DFT results

* ZrVN2 (P3m1): MS0 D(E) averaged from about 0.4 eV below to about 0.4 eV above E_F 0.546 states/eV per atom
* CaZn4Al2 (1 0 1) surface (I4/mmm), t_film = 4.1 Å: vdW-DF3-opt2 D(E) averaged from about 0.2 eV below to about 0.2 eV above E_F 0.554 states/eV per atom
* HfAl, (110) film, thickness ~12 Å, Ti replacing the outermost Hf atoms: PBEsol mean nearest-neighbour distance 2.712 Å, z_max − z_min of the atomic positions 10.47 Å, first-neighbor distance from a substitutional site to the film's host atoms 2.717 Å
* CaMgY2 (1 1 0) surface (P4/mmm), t_film = 7.9 Å: PBEsol surface energy 0.88 J m-2
* Sr3Au9Ag2 (C2/m), zinc-on-gold substitution (8-fold site), 1 out of 18: r2SCAN+rVV10 (remark: doubtful: it includes the strain energy of another functional's geometry) energy of substitution -0.08 eV
* scandium niobate (Pnc2), antimony-on-niobium substitution, 1 out of 8: HSE06 calculated largest E_g near the Fermi energy 4.826 eV, calculated energy gap between occupied and unoccupied states 4.826 eV; vs lab value: undoped ScNbO4 (monoclinic wolframite-type, P2/c): band gap = 4.8 eV (powder, UV-vis diffuse reflectance)
* MoTlO4 (Cmmm): HSE06 (remark: doubtful) calculated band gap 1.12 eV
* Hf3RhCu2, (110) film, thickness ≈ 9 Å, indexed as {110} in the underlying cubic cell, Au substituted for the outermost Cu: PBEsol D(E) averaged from about 0.2 eV below to about 0.2 eV above E_F 0.890 states/eV per atom
* Y6Te3Se2 (C2/m), neutral yttrium vacancy (next to 3 Se and 3 Te), 33-atom supercell, elemental reference states: PBEsol formation energy 1.40 eV
* delafossite cuprous aluminate (R-3m): DD-RSH-CAM calculated largest E_g near the Fermi energy 4.435 eV, calculated energy gap between occupied and unoccupied states 4.435 eV
* PdAl3 (P2_1/m), zinc-on-aluminum substitution (3-fold site), 1 out of 36: r2SCAN energy of substitution -0.06 eV
* ordered Ge0.6Si0.4 (0 0 1) surface (I4_1/amd), slab thickness 13.9 Å, H-passivated: r2SCAN electron affinity 3.70 eV
* potassium dichloroiodate (R-3m), selenium-on-iodine substitution, 1 out of 7: PBEsol energy of substitution 1.61 eV
* Zr3C2O (C2/m), (010) surface, 9.8 Å film: HISS D(E) averaged from about 0.2 eV below to about 0.2 eV above E_F 0.282 states/eV per atom
* Y4AuAl3 (P4/mmm), neutral yttrium vacancy (14-fold site), 32-atom supercell, elemental reference states: mBEEF (remark: doubtful: it includes the strain energy of another functional's geometry) formation energy 1.57 eV
* V7Fe6 (R-3m): PBEsol+DMFT highest long-lived on-site d-electron moment in the paramagnetic (PM) phase 0.468 μB, largest instantaneous d-shell magnetic moment 1.925 μB, quasiparticle mass enhancement 1.493
* V5Mo7 (1 0 0) surface (C2/m), t_film = 12.9 Å: PBEsol (remark: doubtful) D(E) averaged from about 0.2 eV below to about 0.2 eV above E_F 0.773 states/eV per atom
* ordered Sr0.75Ca0.25Al2 (R3m), barium-on-strontium substitution (next to 12 Al, 3 Ca and 1 Sr), 1 out of 12: SCAN+rVV10 (remark: doubtful: it includes the strain energy of another functional's geometry) energy of substitution 0.25 eV
* Ti3TaMo8 (0 0 1) surface (Immm), t_film = 4.8 Å: PBEsol D(E) averaged from about 0.2 eV below to about 0.2 eV above E_F 1.596 states/eV per atom
* Sr3Mg2In9 (C2/m), germanium-on-indium substitution (8-fold site), 1 out of 18: r2SCAN+rVV10 energy of substitution 0.49 eV
* Fe2Pt2Ni5 (0 0 1) surface (C2/m), t_film = 12.5 Å: PBEsol surface energy 1.90 J m-2
* CeAl2Ge2 (10-11) surface (P-3m1), t_film = 9.7 Å: PBEsol work function 3.69 eV
* Ti2AlN (P63/mmc), P substituting for N, 1 in 8: r2SCAN+rVV10 D(E) averaged from about 0.4 eV below to about 0.4 eV above E_F 0.430 states/eV per atom
* CoAu5In4 (Cm): PET-OMat-S (machine-learned potential) Hill-averaged shear modulus G_H 14.99 GPa, Young's modulus E in the Hill approximation 42.31 GPa, ν (Hill average) 0.412, speed of sound (longitudinal, polycrystalline) 2.884 km s⁻¹, S-wave velocity of the polycrystalline material 1.118 km s⁻¹, elastic Debye temperature θ_D 137.2 K
* CeRh2Ge2 (I4/mmm), (100) surface, 6.2 Å film: HSE06 D(E) averaged from about 0.2 eV below to about 0.2 eV above E_F 0.425 states/eV per atom, spin polarization near E_F -5.60 %, maximum local spin moment 1.055 μB
* Ta3MoAs3P (0 1 0) surface (Cm), t_film = 8.4 Å: r2SCAN mean nearest-neighbour distance 2.492 Å, z_max − z_min of the slab's atomic positions 6.925 Å, closest atom–atom distance 2.343 Å
* Mo2WPt6Cu3 (Cmmm): EAM (force field) S-wave velocity of the polycrystalline material 1.668 km s⁻¹, elastic Debye temperature θ_D 230.3 K
* Rb2HgC4N4 (Fd-3m), P substituting for C, 1 in 16: LDA net spin magnetization integrated over the cell 1.001 μB, maximum local spin moment 0.262 μB
* HfFePtAl (F-43m), neutral hafnium vacancy, 32-atom supercell: r2SCAN D(E) averaged from about 0.4 eV below to about 0.4 eV above E_F 0.512 states/eV per atom, spin polarization near E_F -5.24 %, net spin magnetization integrated over the cell 13.17 μB, maximum local spin moment 2.620 μB
* Y5CN4 (R-3m), (11-20) surface, 6.9 Å film: r2SCAN work function 2.75 eV
* CaAlAsO (11-20) surface (P6_3mc), t_film = 5.8 Å: HSE06 calculated minimum direct band gap 2.416 eV
* ScNaNb2O7 (C2): HSE06 formation energy per atom -2.96 eV/atom